Calculated properties

orthorhombic Hf$_2$ZrVO$_8$ (Pmm2, no. 25) | WC | largest spin moment on one atom: 0.881 μB
GaP (R-3m) | r²SCAN | volume: 20.3 Å³ per atom; vs experimental value: GaP (F-43m): volume 20.24 Å³/atom (diffraction)
monoclinic Se (C2/m, no. 12) | r2SCAN+D3(BJ) (remark: doubtful: it includes the strain energy of another functional's geometry) | energy relative to the P3221 structure: 173.1 meV/atom
Li2TaVO6 (R-3) | MACE-MPA-0+D3(BJ) (machine-learned potential) (remark: without LO-TO splitting) | highest zone-center phonon: 858 cm⁻¹
rutile-type ZrO$_2$ (P4$_2$/mnm, no. 136), +0.5% biaxial strain in the (001) plane | HSE06@PBE | computed band gap: 5.59 eV; vs experimental value: unstrained ZrO2 (phase not stated): band gap 5.8 eV (indirect)
Al2AsSb (P-4m2) | LDA | volume: 25.2 Å³ per atom
rhombohedral BiSb$_3$Se$_3$Te$_3$ (R3m, no. 160), -0.75% biaxial strain in the (001) plane | r2SCAN+D3(BJ) | strain normal to the (001) plane: 0.810 %
wurtzite AlAs | GGA-PBE | volume: 23.6 Å³ per atom; vs experimental value: AlAs (F-43m): volume 22.67 Å³/atom (diffraction)
orthorhombic HfZr$_2$TiO$_8$ (Pmm2, no. 25) | MACE-MPA-0 (machine-learned potential) | volume: 11.4 Å³ per atom
trigonal HfZrTaN$_3$ (P3m1, no. 156) | SCAN | density of states within about 0.2 eV of the Fermi level: 0.341 states/eV per atom
orthorhombic W$_2$MoSe$_9$ (Cmmm, no. 65) | GGA-PBE | volume: 33.0 Å³ per atom
trigonal NbSnSe$_4$ (P-3m1, no. 164) | PBE+D3(BJ) | density: 6.313 g/cm³ | mean distance to the nearest neighbour: 2.659 Å | lattice constant a: 3.647 Å | lattice constant c: 12.05 Å | mean distance from the Nb site to its 6 nearest neighbours: 2.637 Å